compound  space group  case  experimental value  theory  atomic volume [Å³ per atom]
MnBiAsO<sub>5</sub>  P-1, no. 2  -  -  r²SCAN  13.9
C  I4/mmm  -  C (Fd-3m): volume = 5.67 Å³/atom (303 K, diffraction)  r2SCAN+D3(BJ)  7.3
CsPF<sub>4</sub>  C2, no. 5  -  -  r²SCAN  20.6
SrCaIrPtSn<sub>4</sub>  Amm2, no. 38  +1% (001) biaxial strain  -  PBEsol  23.3